Ag2MnSiO4 in P-3m1 (+4.5% biaxial strain in the (0001) plane) was studied in PBE+D3(BJ), where its density of states within about 0.2 eV of the Fermi level equals 0.244 states/eV per atom, its spin polarisation near the Fermi level equals -62.39 %, its largest spin moment on one atom equals 2.658 μB and its mean in-plane stress, positive in tension equals 13.37 GPa.
Within vdW-DF-cx, CrTaTe4 in P2/m (ISPIN = 1) (remark: doubtful: it includes the strain energy of another functional's geometry) is found to have an energy relative to the ferromagnetic start of 580.1 meV per Cr atom.
Within PET-MAD-S 1.6 (machine-learned potential), SrMgS2 in R-3m (uniaxial [11-20] strain of +2%, laterally clamped) (remark: without LO-TO splitting) is found to have a top optical phonon of 280 cm-1.
In5PAs4 in I-4 (+2% biaxial strain in the (001) plane) was studied in DFT-PBEsol, where its energy relative to the unstrained cell equals 4.825 meV/atom and its mean in-plane stress, positive in tension equals 1.402 GPa.
RbOH in P2_1/m (-0.75% (010) biaxial strain) was studied in DFT (LDA), where its calculated band gap equals 3.36 eV.
NbO in Pm-3m (under biaxial strain of +2% in the (001) plane, other dimensions fixed) was studied in DFT-PBEsol, where its density of states within about 0.2 eV of the Fermi level equals 0.394 states/eV per atom, its energy relative to the unstrained cell equals 19.40 meV/atom and its mean in-plane stress, positive in tension equals 11.98 GPa.
SnO in Pmn2_1 (sheared by +3.6% between the [001] and [100] axes) was studied in PET-MAD-S 1.6+D3(BJ) (machine-learned potential), where its energy relative to the unstrained cell equals 2.018 meV/atom and its shear stress equals 0.973 GPa.
rock-salt InAs in Fm-3m was studied in DFT (LDA), where its density of states within about 0.2 eV of the Fermi level equals 0.567 states/eV per atom and its mean Fermi velocity equals 8.608 10⁵ m/s.
ordered ZnSe0.5Te0.5 in R3m (-2% (0001) biaxial strain) was studied in DFT-PBEsol, where its calculated smallest direct gap equals 0.505 eV. When unstrained ZnSe0.5Te0.5 (alloy, F-43m) is measured, the band gap is 2.12 eV.
ZrSiGe2 in P-4m2 was studied in DFT-PBEsol, where its density of states within about 0.2 eV of the Fermi level equals 0.663 states/eV per atom and its mean Fermi velocity equals 2.836 10⁵ m/s.
Mg2Co3Cu3C2 in P-4m2 was studied in DFT (LDA), where its density of states within about 0.2 eV of the Fermi level equals 0.572 states/eV per atom.
WSSe in P-6m2 was studied in r2SCAN+D3(BJ)-ATM, where its elastic constant C33 equals 44.41 GPa, its elastic constant C44 equals 14.53 GPa and its Poisson's ratio (Hill average) equals 0.208.
CuAlTe2 in P3m1 was studied in PET-MAD-S 1.6+D3(BJ) (machine-learned potential) (remark: without LO-TO splitting), where its top optical phonon equals 380 cm-1.
ordered Mg0.5Zn0.5O in Pmmn (-2% (010) biaxial strain) was studied in rigid-ion Morse (force field), where its energy relative to the unstrained cell equals 8.708 meV/atom and its mean in-plane stress, positive in tension equals -7.910 GPa.
ordered GaAs0.75P0.25 in Cm (under biaxial strain of -3% in the (001) plane, other dimensions fixed) was studied in HSE06@PBE, where its calculated smallest direct gap equals 1.560 eV. Measurements on GaAs0.75P0.25 (alloy, F-43m) find a band gap of 1.72 eV (film, photoluminescence).
Within DFT-PBEsol, InScZnO4 in R3m (-2% uniaxial strain along [11-20]) is found to have a hole mass (harmonic mean over directions) of 1.706 m_e.
Mg3GeO4 in Cm was studied in rev-vdW-DF2, where its energy of formation equals -2.40 eV/atom.
Ti2SnMoS8 in C2/m was studied in PET-MAD-S 1.6 (machine-learned potential), where its shear modulus (Hill average) equals 28.92 GPa and its Young's modulus (Hill average) equals 68.76 GPa.
Within DFT (LDA), Sn3MoS2Se6 in P3m1 (remark: doubtful: it includes the strain energy of another functional's geometry) is found to have an energy of formation of -0.21 eV/atom.
ordered Ge0.4Si0.6 in R3m (+1% (0001) biaxial strain) was studied in Tersoff (force field), where its energy relative to the unstrained cell equals 2.632 meV/atom and its mean in-plane stress, positive in tension equals 1.974 GPa.
HfO2 in P4_2/nmc was studied in DFT-PBE (remark: doubtful: it includes the strain energy of another functional's geometry), where its energy of formation equals -3.56 eV/atom. When HfO2 (monoclinic, P21/c) is measured, the formation enthalpy is -1113 kJ/mol (298 K).
Within DFT-PBE, TiNbC in P3m1 (-1% (0001) biaxial strain) is found to have a strain normal to the (0001) plane of 0.499 %.
Within DFT-PBEsol, A15 V3Si in Pm-3n is found to have a volume of 12.6 Å³/atom. As measured, it has a volume of 13.24 Å³/atom (diffraction).
β-SiC was studied in DFT (LDA) (remark: doubtful: it includes the strain energy of another functional's geometry), where its energy relative to the P63mc structure equals 0.82 meV/atom.